Computed values

| Formula | Symmetry | System | Functional | Remark | Result | experiment |
|---|---|---|---|---|---|---|
| A15 Nb3Sb | - | - | OFR2 | - | volume 18.1 Å^3/atom | volume 18.24 Å³/atom (diffraction) |
| NbCu2 | I4/mmm | lattice parameters set to NbNi2 values | BLYP | - | D(E) averaged from about 0.2 eV below to about 0.2 eV above EF 0.827 states/eV per atom; Fermi velocity averaged over the Fermi surface 3.234 10⁵ m/s | - |
| RuO2 | P42/mnm | +3% biaxial strain in the (110) plane | r²SCAN | - | λ 0.486; electron mean free path (EMFP) at 300 K 5.440 nm | - |
| K6AgAuO2 | P-6m2 | - | r²SCAN | without LO-TO splitting | maximum zone-center phonon frequency (no LO-TO splitting) 394 1/cm | - |
| Y3ScS6 | Cm | - | PET-OMAD-S+D3(BJ) (machine-learned potential) | - | K0 47 GPa | - |
| SrPbSeO6 | P312 | on the lattice of SrPbTeO6 | r²SCAN | - | ε(0) 13.8 | - |
| Ir2ZnAl | Fm-3m | - | PBEsol | - | volume 13.3 Å^3/atom | - |
| YAg2Si2 | I4/mmm | - | HSE06 | without LO-TO splitting | maximum zone-center phonon frequency (no LO-TO splitting) 488 1/cm | - |
| In4AlPAs4 | Imm2 | - | r²SCAN+rVV10 | - | electron band mass 0.05 m_0 | - |
| HfTaCSb | P63mc | lattice parameters set to HfZrCSb values | PBEsol | - | basal-plane ρe-ph at 300 K 28.08 uOhm cm; ρph(300 K) along c 30.65 uOhm cm; λ 0.500; electron mean free path (EMFP) at 300 K 5.651 nm | - |
| ZrSnSe4 | P2/m | - | HISS | doubtful: it includes the strain energy of another functional's geometry | energy of mixing ΔE_mix (reference states: SnSe2 and ZrSe2, both in space group R-3m) 57.22 meV/atom | - |
| PdRh2Pt | I-4m2 | - | PBEsol | - | ΘD (elastic) 385.3 K | - |